| crystal | symmetry | system | method | remark | result | experiment |
|---|---|---|---|---|---|---|
| beta-NaFeO2-type magnesium silicon nitride | - | +1.2% [010] uniaxial strain | PBE+D3(BJ) | - | strain energy per atom 1.017 meV atom⁻¹; uniaxial stress (tension positive) 2.582 GPa | - |
| Ru2NiAgAl4 | R-3m | - | PW91 | - | density of states N(E) averaged over approximately E_F ± 0.2 eV 0.519 states/eV per atom | - |
| LaKO2 | P6_3/mmc | - | PBEsol | - | cell parameter a 3.745 Å; unit-cell edge length c 14.30 Å; density 4.014 g/cm3; mean distance to the closest neighbouring atom 2.441 Å; shortest La–X distance (X in the first shell) 2.439 Å; first-shell La bond distance (max.) 2.439 Å | LaKO2 (α-NaFeO2 type, R-3m): density = 4.72 g/cm³ (X-ray density) |
| cubic chromium(III) nitride | - | - | PBEsol | not the ground state; without LO-TO splitting | highest optical phonon frequency at Γ 287 1/cm | CrN (Fm-3m): highest zone-centre phonon = 403 cm⁻¹ (film, 300 K, far-infrared ellipsometry) |
| magnesium manganese(III) oxide (MgMn2O4) | Fddd | - | PBE | - | calculated smallest direct gap 1.134 eV | - |
| MgZrRuSn | F-43m | - | SevenNet-l3i5 (machine-learned potential) | - | volume 19.2 Å³ per atom | - |
| PtAu | P-6m2 | - | EAM (force field) | - | Hill shear modulus 36.75 GPa; VRH-averaged elastic modulus E 104.2 GPa; energy relative to the CuPt-type phase 3.41 meV atom⁻¹; Hill-averaged Poisson ratio 0.417; polycrystalline longitudinal sound velocity 3.578 km/s; transverse acoustic velocity v_T in polycrystalline form 1.348 km/s | - |
| CrNbO4 | I-4m2 | - | TPSS | - | net magnetic moment μ 0.50 μB per atom | - |
| SnSTe | P3m1 | - | PBE+D3(BJ) | - | cell parameter a 3.884 Å; unit-cell edge length c 23.93 Å; density 5.915 g/cm3; mean distance to the closest neighbouring atom 2.769 Å; shortest Te–X distance (X in the first shell) 2.916 Å; first-shell Te bond distance (max.) 2.943 Å | - |
| Ru2Si3 | Pbcn | +5.4% shear strain between [001] and [100] | PBEsol | - | average electron effective mass 1.34 mₑ | unstrained Ru2Si3 (orthorhombic, Pbcn): electron mass = 3.9 m_e (Hall mobility and Seebeck) |
| alpha-elemental boron | - | applied [1-100]–[0001] shear of +2.4% | PBEsol | - | mean distance to the closest neighbouring atom 1.720 Å; shortest B–X distance (X in the first shell) 1.651 Å; first-shell B bond distance (max.) 1.992 Å | - |
| TiW3N2 | Imm2 | - | LAK | doubtful: it includes the strain energy of another functional's geometry | formation energy from the elements -0.45 eV atom⁻¹ | - |
| TiSn3S4Te4 | R3m | -0.8% biaxial strain parallel to (0001) | PBEsol | - | volume 27.4 Å³ per atom | - |
| V3Fe3Sn2 | P-6m2 | +3% uniaxial strain along [0001] | PBE | - | net magnetic moment μ 0.75 μB per atom | - |
| TaTiPd2Si4 | Pm | under 10 GPa pressure | MACE-MPA-0 (machine-learned potential) | - | volume 13.9 Å³ per atom | - |
| chalcopyrite ZnSnP2 | I-42d | +2.4% biaxial strain in the (100) plane, other dimensions held | PBEsol | - | reciprocal of the direction-averaged inverse hole effective mass 0.108 mₑ; strain energy per atom 12.07 meV atom⁻¹; mean biaxial stress (tension positive) 3.537 GPa | - |
| Al2GeSiO7 | Cm | - | PBE | - | volume 10.8 Å³ per atom | - |
| KCdSb | P4/nmm | +0.75% [110] uniaxial strain | SevenNet-0+D3(BJ) (machine-learned potential) | without LO-TO splitting | highest optical phonon frequency at Γ 130 1/cm | - |
| ScInN2 | R-3m | +3% [1-100] uniaxial strain | r²SCAN | - | calculated band gap 2.24 eV | - |
| Hf2ZrNbSe8 | P-4m2 | - | MACE-MPA-0 (machine-learned potential) | without LO-TO splitting | highest optical phonon frequency at Γ 204 1/cm | - |
| Co3Ni2Si10 | I4/mmm | - | PET-OMat-S (machine-learned potential) | - | Hill shear modulus 53.83 GPa; VRH-averaged elastic modulus E 144.7 GPa; elastic stiffness coefficient c11 234.5 GPa; elastic stiffness coefficient c12 101.7 GPa; elastic stiffness coefficient c13 129.5 GPa; elastic stiffness coefficient c33 202.3 GPa | - |
| tantalum diboride (TaB2) | P6/mmm | with the lattice vectors of VB2 | PBE | - | mean distance to the closest neighbouring atom 1.920 Å; average Ta-site bond length (12 nearest neighbors) 2.299 Å | - |
| yttrium(III) oxide (Y2O3) | C2/m | under 2 GPa pressure | PBEsol | - | density 5.736 g/cm3; mean distance to the closest neighbouring atom 2.249 Å; minimum pair distance r_min around Y sites 2.179 Å | Y2O3 (cubic, Ia-3) at ambient pressure: density = 5.03 g/cm³ (X-ray density) |
| gallium monoselenide (GaSe) | - | 2D form, biaxial in-plane strain ε = -1.2% | PBEsol | - | strain energy per atom 3.169 meV atom⁻¹; average in-plane stress (tensile positive) -1.197 N/m | - |